Calculations on tetragonal LaVO₄ [I4₁/amd] (at 1.5 GPa) with r²SCAN yield a volume of 15.0 A^3/atom. In the lab, LaVO4 (P21/c) at ambient pressure shows a volume of 13.91 Å³/atom (diffraction).
Calculations on YAsO₃ [R3m] with SCAN+rVV10 yield a volume of 17.1 A^3/atom.
With GGA-PBEsol, we obtain for Nb₄TaTi₃Si₄ [C2/m] a volume of 15.6 A^3/atom.
Calculations on HfTiIr2Zn2Ga2 [P-4m2] with SG4 yield a volume of 14.8 A^3/atom.
Calculations on Sc₂HfAlC [P4/mmm] with HISS+SOC yield a volume of 17.7 A^3/atom.
Calculations on KAgPCl₆ [C2] with DFT-LDA (remark: doubtful: it relaxed to a cell whose proportions differ from the given one's by over 8%) yield a volume of 23.9 A^3/atom.
Calculations on Zr₂TiS₆ [C2/m] with r2SCAN+rVV10 yield a volume of 21.7 A^3/atom.
With DFT-LDA, we obtain for CsRbCaBr₄ [I4mm] a volume of 36.3 A^3/atom.
With DFT-LDA, we obtain for In₂Ga₂PAs₃ [R3m] a volume of 24.2 A^3/atom.
With MS-B86bl, we obtain for NiB₂ [Pmmn] a volume of 7.9 A^3/atom.
Calculations on 3R-GaSe (under uniaxial strain of +0.8% in the [11̄00] direction) with MACE-MPA-0+D3(BJ) (machine-learned potential) yield a volume of 24.7 A^3/atom. Experiment gives unstrained GaSe (P63/mmc) a volume of 24.13 Å³/atom (diffraction).
Calculations on YLuSi₂O₇ [C2] with SevenNet-l3i5 (machine-learned potential) yield a volume of 13.0 A^3/atom.